DFT results

1. Mg₂Zr₂Mn in I4/mmm, -3% strain along the [110] axis, no transverse cell relaxation: CHGNet 0.3.0 (machine-learned potential) energy relative to the unstrained structure 5.061 meV atom⁻¹, uniaxial normal stress (compression negative) -2.393 GPa
2. ordered Ge₀.₈Si₀.₂C in Cm, +1.5% strain along the [010] axis, no transverse cell relaxation: DFT (PBEsol) (remark: doubtful) average DOS within approximately ±0.2 eV of the Fermi level 0.125 states/eV per atom
3. rock-salt hafnium nitride in Fm3̄m, [111] axis strained uniaxially by -1.2%: r2SCAN meta-GGA unit cell dimension a 4.518 angstrom, density 13.86 g/cm³, avg. NN distance r_NN 2.259 angstrom, d_min(Hf–first shell) 2.259 angstrom, largest Hf–ligand distance in the first coordination shell 2.259 angstrom, average transverse strain 0.362 % [measured: unstrained HfN (Fm-3m): a = 4.52 Å (experimental value quoted from Structure Reports), density = 13.8 g/cm³]
4. Hf₅Au in C2/m: HSE06 hybrid DFT average DOS within approximately ±0.2 eV of the Fermi level 0.904 states/eV per atom
5. NbMo₂Te₆ in C2/m: r2SCAN meta-GGA average DOS within approximately ±0.2 eV of the Fermi level 0.304 states/eV per atom
6. HfZr₂SiC₄ in P3m1, pressurized to 5 GPa: HSE06 hybrid DFT V/N 14 A^3/atom
7. MgPd4Au4 in I4/mmm: DFT (PBEsol) E_form -0.3 eV/atom
8. kotulskite (palladium monotelluride) in P6₃/mmc, under +3.38% shear between [0001] and [11̄00]: mBEEF calculated band-gap energy 0.0 eV [measured: unstrained PdTe (NiAs type, P63/mmc): band gap = 0 eV (a metal, no gap)]
9. Ni₃GeSe₂ in P6₃/mmc, in the Ni₃GeTe₂ lattice: r²SCAN+D3(BJ) avg. NN distance r_NN 2.359 angstrom, average distance from the Se site to its 4 nearest neighbors 2.435 angstrom
10. Ce4Pt3GeIn2 in Amm2: HSE06 hybrid DFT (remark: doubtful: the average over energy may be far from the value at the Fermi level itself, and can even change the other way) average DOS within approximately ±0.2 eV of the Fermi level 0.616 states/eV per atom
11. CuSn₂Bi in P2₁/m: DFT (PBEsol) average distance from the Cu site to its 9 nearest neighbors 2.908 angstrom
12. YSc₂Si₄ in Immm: HSE06 hybrid DFT calculated band-gap energy 0.0 eV
13. C₂₄H₂₀ClNO₂S₂ in P1̄: HSE06+D3(BJ) (remark: doubtful: it includes the strain energy of another functional's geometry) E_form -0.1 eV/atom
14. CsUAuTe₃ in Cmcm: DFT-LDA average DOS within approximately ±0.4 eV of the Fermi level 1.166 states/eV per atom, spin polarization ratio near the Fermi energy 98.37 %, maximum local spin moment 1.988 μ_B
15. Fe₂Pd₇ in Fmmm, ferromagnetic (110) planes stacked antiferromagnetically: r2SCAN meta-GGA (remark: doubtful: it includes the strain energy of another functional's geometry) E − E_FM (reference started ferromagnetic) 81.71 meV per Fe atom
16. FeCoNi₄Zn₂C₂ in I4/mmm: HSE06 hybrid DFT E_form 0.1 eV/atom
17. Hf3FeIr2 in P4/mmm, +1.2% biaxial strain in the (001) plane: DFT (PBEsol) spin polarization ratio near the Fermi energy 25.30 %, maximum local spin moment 0.867 μ_B, energy relative to the unstrained structure 2.446 meV atom⁻¹, average in-plane stress (tensile positive) 2.764 GPa
18. Sc₄ZrFe₅ in P4/mmm, pressurized to 6 GPa: AM05 (remark: doubtful) spin polarization ratio near the Fermi energy -54.79 %
19. NpCuNO in P4/nmm: MACE-MPA-0 (machine-learned potential) lowest ω_opt(Γ) (< 0 if imaginary) -70.85 1/cm
20. MnFeCoNi in Pmmm: DFT (PBEsol) average DOS within approximately ±0.4 eV of the Fermi level 1.334 states/eV per atom, maximum local spin moment 2.326 μ_B
21. Hf₈V in I4/mmm, in the Nb₈V lattice: r²SCAN-L average DOS within approximately ±0.2 eV of the Fermi level 1.416 states/eV per atom
22. AuCuTe in Cmcm: DFT (PBEsol) V/N 21 A^3/atom
23. CsZn₄N₂As in P4/mmm: DFT (PBEsol) optical reflectance for 589 nm light 35.90 %, n(589 nm) 3.831, optical constant k at λ = 589 nm 0.751, n(193 nm) 1.385, optical constant k at λ = 193 nm 1.577
24. LaB₄C₄ in P6̄m2, +2.4% (0001) biaxial strain, out-of-plane dimension fixed: r2SCAN meta-GGA calculated band-gap energy 0.0 eV